We ran GFN1-xTB (tight binding) on NbWS4 in P-6m2, hexagonal (+2% biaxial strain in the (0001) plane) and found that its volume is 17.4 Å³ per atom.

In experiments on FeTe2 (Pnnm), the volume is 21.44 Å³/atom (diffraction). When marcasite FeTe2 is calculated with PBEsol, the volume is 20.4 Å³ per atom.

We ran PET-OMat-S (machine-learned potential) on Pb2ZrSnO6 in P4mm, tetragonal (-0.75% biaxial strain in the (100) plane) and found that its volume is 14.5 Å³ per atom.

Experimentally, ScAlO3 (Pnma) at ambient pressure has a volume of 9.30 Å³/atom (283 K, diffraction). We ran PBEsol on ScAlO3 in P3m1, trigonal (at 10 GPa) and found that its volume is 10.0 Å³ per atom.

We ran r2SCAN+D3(BJ) on TiPt3SSe7 in Pm, monoclinic (+0.8% uniaxial strain along [010]) and found that its volume is 21.4 Å³ per atom.

Experimentally, Zn (P63/mmc) has a volume of 15.21 Å³/atom (diffraction). When hexagonal close-packed Zn is calculated with PBE+D3(BJ), the volume is 14.6 Å³ per atom.

When AgBiO2 in P4mm, tetragonal is calculated with SevenNet-l3i5+D3(BJ) (machine-learned potential), the volume is 15.2 Å³ per atom.

Measurements on LaAs (Fm-3m) at ambient pressure find a volume of 29.09 Å³/atom (diffraction). When rocksalt LaAs (at 1 GPa) is calculated with PET-OMat-S (machine-learned potential), the volume is 29.3 Å³ per atom.